Calculated properties

Calculations on Cu3Au-type PdCu<sub>3</sub> with RPBE yield a volume of 13.3 Å³/atom. In the lab, PdCu3 (Pm-3m) shows a volume of 12.56 Å³/atom (diffraction).
With DFT-PBEsol, we obtain for Ta<sub>3</sub>Nb<sub>5</sub>N<sub>8</sub> in Pm a volume of 10.4 Å³/atom.
With DFT-PBEsol, we obtain for CrN in I4/mmm (-3% biaxial strain in the (001) plane) a volume of 8.0 Å³/atom. Measurements on unstrained CrN (Fm-3m) find a volume of 8.92 Å³/atom (diffraction).
With DFT-PBEsol, we obtain for Ge<sub>3</sub>Si<sub>2</sub> in R3m (+1.5% isotropic strain within the (100) plane) a volume of 22.3 Å³/atom.
With DFT-PBEsol, we obtain for RuCo<sub>2</sub>Ni<sub>3</sub>Si<sub>3</sub> in Amm2 a volume of 11.2 Å³/atom.
Calculations on stage-2 LiC<sub>12</sub> (uniaxial [1-100] strain of +2.4%) with GFN1-xTB (tight binding) yield a volume of 8.7 Å³/atom.
Calculations on TiGeC<sub>2</sub> in P6<sub>3</sub>mc with DFT-PBEsol yield a volume of 12.5 Å³/atom.
Calculations on kesterite copper zinc tin sulfide with DFT (r2SCAN) yield a volume of 19.8 Å³/atom. In experiments on it, the volume is 20.02 Å³/atom (293 K, diffraction).
With DFT (r2SCAN), we obtain for platinum silicide in F-43m (at 12 GPa) a volume of 18.1 Å³/atom. Measurements on PtSi (Pnma) at ambient pressure find a volume of 14.95 Å³/atom (diffraction).
With Tersoff (force field), we obtain for 19H-SiC in P3m1 (+0.75% biaxial strain in the (11-20) plane) a volume of 9.9 Å³/atom. In the lab, unstrained SiC (P3m1) shows a volume of 10.34 Å³/atom (diffraction).
Calculations on cesium lithium chromate in F-43m with PBE+U yield a volume of 19.9 Å³/atom.
Calculations on vacancy-ordered double perovskite cesium hexaiodotellurate with DFT-PBE yield a volume of 49.0 Å³/atom.
Calculations on K<sub>2</sub>MgH<sub>4</sub> in I4/mmm (+2.4% isotropic strain within the (001) plane) with PBE+D3(BJ) yield a volume of 15.9 Å³/atom. Measurements on unstrained K2MgH4 (I4/mmm) find a volume of 15.82 Å³/atom (diffraction).
With SevenNet-l3i5 (machine-learned potential), we obtain for MgCdS<sub>2</sub>O<sub>8</sub> in Amm2 a volume of 12.5 Å³/atom.
Calculations on hexagonal close-packed titanium (uniaxial [1-100] strain of +0.5%) with GFN1-xTB (tight binding) yield a volume of 18.3 Å³/atom. Experiment gives unstrained Ti (P63/mmc) a volume of 17.64 Å³/atom (diffraction).
Calculations on LaY<sub>4</sub>N<sub>5</sub> in R-3m (-1% isotropic strain within the (0001) plane) with DFT-PBE yield a volume of 15.3 Å³/atom.